DFT results

compound & symmetry & system & measured & theory & remark & result \\
\hline
O$_{5}$Sr$_{2}$W & Pnma & (001) plane strained biaxially by +1% & - & PBE & - & lattice constant a 7.403 Å; lattice constant b 5.656 Å; lattice constant c 10.96 Å; density 6.352 g/cm³; mean distance to the nearest neighbour 2.060 Å; shortest distance from O to its first shell of neighbours 1.851 Å \\
ordered Ba$_{0.5}$Ca$_{0.5}$TiO$_{3}$ & P4/mmm & ε_[001] = -2%, uniaxial & - & PW91 & - & calculated band gap 1.79 eV \\
BiS$_{3}$Sb & R3m & - & - & MACE-MPA-0+D3(BJ) (machine-learned potential) & - & volume 24.8 Å³/atom \\
wurtzite Si$_{0.5}$Ge$_{0.5}$ & P6$_{3}$mc & ε_[11$\bar{2}$0] = -1.5%, uniaxial & - & vdW-DF-C09 & - & energy relative to the unstrained cell 2.301 meV/atom; uniaxial stress, positive in tension -2.231 GPa \\
CoFePt & C2/m & - & - & PBEsol & - & formation energy -0.04 eV/atom \\
ordered Sn$_{0.5}$Si$_{0.5}$O$_{2}$ & Cmmm & - & - & PBEsol+U & - & mean electron effective mass 0.25 m_e \\
ordered Ge$_{0.5}$Sn$_{0.5}$Se$_{2}$ & - & two-dimensional structure, same cell size and shape as ZrSnSe$_{4}$ & - & PBEsol & - & ionization energy 5.87 eV \\
ordered AgInSe$_{0.5}$Te$_{1.5}$ & C2 & (001) plane strained biaxially by +1.2% & - & PBEsol & - & lattice constant a 14.13 Å; lattice constant b 6.416 Å; lattice constant c 6.230 Å; density 5.961 g/cm³; mean distance to the nearest neighbour 2.676 Å; shortest distance from Te to its first shell of neighbours 2.742 Å \\
C$_{5}$Ge$_{3}$Si$_{5}$Sn$_{3}$ & R3m & (0001) plane strained biaxially by +3% & - & PBE & - & volume 17.5 Å³/atom \\
Au5Sn & R32 & +1% uniaxial strain along [11-20] & - & PBE & - & density of states within about 0.2 eV of the Fermi level 0.288 states/eV per atom; energy relative to the unstrained cell 0.235 meV/atom; uniaxial stress, positive in tension 0.477 GPa \\
beta-SeSn & Cmcm & (010) plane strained biaxially by +1% & - & rev-vdW-DF2 & - & lowest optical phonon at the zone centre (negative if imaginary) -54.31 cm⁻¹ \\
Fe$_{2}$MgO$_{4}$ & Fd$\bar{3}$m & - & saturation moment per atom 0.157 μB (spinel, extrapolated to 0 K) & r2SCAN & - & net magnetic moment 0.00 μB/atom \\
Ge$_{2}$N$_{2}$O & Cmc2$_{1}$ & (010) biaxial strain, ε$_{∥}$ = -3%, ε$_{⊥}$ = 0 & - & PBE & - & mean in-plane stress, positive in tension -6.912 GPa \\
ordered Ge$_{0.9}$Si$_{0.1}$ & R3m & ε_[11$\bar{2}$0] = +1%, uniaxial & - & GFN1-xTB (tight binding) & - & volume 24.2 Å³/atom \\
Co$_{2}$CuNi & P4/mmm & - & - & EAM (force field) & - & lowest optical phonon at the zone centre (negative if imaginary) 198.6 cm⁻¹ \\
Fe$_{2}$LuO$_{4}$ & C2/m & - & a = 5.956, b = 3.437, c = 8.643 Å (synchrotron X-ray and neutron powder diffraction, on the paper's own axes) & PBE & - & lattice constant a 5.867 Å; lattice constant b 3.433 Å; lattice constant c 8.730 Å; density 6.829 g/cm³; mean distance to the nearest neighbour 2.000 Å; β of the conventional cell 104.1 ° \\
TiO2(B) & C2/m & - & band gap 3.0 eV (TiO2 (B), n-type) & LDA & - & calculated band gap 2.80 eV \\
GaSe & P$\bar{6}$m2 & - & bulk modulus 34 GPa (give or take 2, by compression) & LDA & - & bulk modulus 32 GPa \\
rhombohedral BiFeO$_{3}$ & R3c & at a pressure of 10 GPa & BiFeO3 (rhombohedral R3c) at ambient pressure: highest zone-centre phonon 525 cm⁻¹ (bulk sample, E mode, Raman spectroscopy) & SevenNet-l3i5 (machine-learned potential) & without LO-TO splitting & highest zone-center phonon frequency 550 cm-1 \\
cubic PbTiO3 & Pm-3m & - & PbTiO3 (P4mm): formation enthalpy -1191 kJ/mol (single crystal, 298 K, Knudsen effusion mass spectrometry with DSC heat capacities) & rev-vdW-DF2 & - & formation energy -2.53 eV/atom \\
B1 CTa & - & - & volume 11.04 Å³/atom (diffraction) & PBEsol & - & volume 10.9 Å³/atom \\
CGe$_{4}$Si$_{5}$ & R3m & (0001) plane strained biaxially by +1% & - & PBE & - & volume 20.0 Å³/atom \\
CuAlSn2O6 & R3 & - & - & MACE-MPA-0 (machine-learned potential) & - & shear modulus (Hill average) 64.78 GPa; Young's modulus (Hill average) 171.9 GPa; elastic constant C11 294.9 GPa; elastic constant C12 151.8 GPa; elastic constant C13 99.02 GPa; elastic constant C33 228.6 GPa \\
MoN$_{3}$W$_{2}$ & I4/mmm & at a pressure of 4 GPa & - & CHGNet 0.3.0 (machine-learned potential) & - & volume 10.4 Å³/atom \\